According to r2SCAN, tetragonal SnTi3H2 (space group P42/mmc) (remark: the magnetic order is undecided) has a magnetic moment of 0.22 μB per atom. According to r2SCAN, tetragonal Rb3CrO8 (space group I-42m) has a density of 3.82 g/cm³, an energy above competing phases of 231 meV/atom and a cohesive energy of 3.63 eV/atom. According to r2SCAN, orthorhombic AgPt2Si (space group Cmcm) has a formation energy of -0.45 eV per atom. According to r2SCAN, Ba2Mn3P2O2 (space group I4/mmm) has a density of 5.26 g/cm³, an energy above competing phases of -1 meV/atom, a cohesive energy of 4.58 eV/atom and a states at Fermi level of 0.27 per eV per atom. According to r2SCAN, tetragonal MnCa4S5 (space group P4/nmm) has a volume of 23.0 Å³ per atom. According to HSE06, rhombohedral NbLiF6 (space group R-3) has a calculated least direct gap of 7.65 eV. At the DFT (HSE06) level, trigonal Ni2ZnO3 (space group P-3m1) (start: HSE06) shows a band gap of the HSE06 run from which G0W0 starts of 3.69 eV. According to r2SCAN, hexagonal GaCu2Y2Ge (space group P-6m2) has a formation energy of -0.64 eV per atom. At the r2SCAN level, trigonal Al2Fe9Ti7 (space group P-31m) shows a formation energy of -0.25 eV per atom. At the r2SCAN level, orthorhombic FeSrOS (space group I212121) shows a largest atomic moment of 3.11 μB, a magnetisation of 0.00 T and a lead of parallel spins over the best other order of -97.8 meV per magnetic atom. At the r2SCAN+U level, tetragonal Fe4Sr4O11 (space group I4/mmm) shows a volume of 12.2 Å³ per atom. As measured, Fe4Sr4O11 (Cmmm) has a volume of 12.17 Å³/atom (diffraction). At the r2SCAN+rVV10 level, orthorhombic RhFe2Cl6 (space group Pnnm) shows a calculated band gap of 0.22 eV. According to r2SCAN+rVV10, orthorhombic SnCdCs2 (space group Cmcm) has a magnetic moment of 0.00 μB per atom. According to PBE, ErAu3 (space group Pm-3m) has a density of 15.54 g/cm³, an energy above competing phases of 167 meV/atom and a states at Fermi level of 0.49 per eV per atom. According to r2SCAN, hexagonal Be3Eu4Si5 (space group P-6m2) has a calculated band gap of 0.00 eV. At the r2SCAN+U level, CoMnO3 (space group Cmmm) shows a largest atomic moment of 2.65 μB, a magnetisation of 0.00 T and a lead of parallel spins over the best other order of -46 meV per magnetic atom. When CoMnO3 (ilmenite, R-3) is measured, the saturation magnetisation is 0.161 T (298 K). At the PBE level, orthorhombic PtK2As2 (space group Cmcm) shows a density of 4.82 g/cm³ and a cohesive energy of 3.15 eV/atom. At the r2SCAN+D4 level, triclinic S2O2Cl5 (space group P1) shows a volume of 25.4 Å³ per atom. According to PBE, cubic Os3Ru4Nb9 (space group Pm-3m) has a formation energy of -0.21 eV per atom. At the r2SCAN level, cubic MgCs2Ge4 (space group F-43m) shows a density of 4.28 g/cm³, an energy above competing phases of 43 meV/atom and a cohesive energy of 2.89 eV/atom. According to PBEsol, trigonal Cd2Ba6Li2S9 (space group P3m1) has a density of 4.28 g/cm³. According to r2SCAN+rVV10, Cs2MgNiCl6 (space group P-3m1) has a volume of 26.5 Å³ per atom. At the r2SCAN+rVV10 level, orthorhombic Cu4Rb4Br8Cl3 (space group Cmmm) shows a magnetic moment of 0.02 μB per atom. At the r2SCAN level, trigonal Be3Fe (space group P3m1) shows a formation energy of -0.14 eV per atom.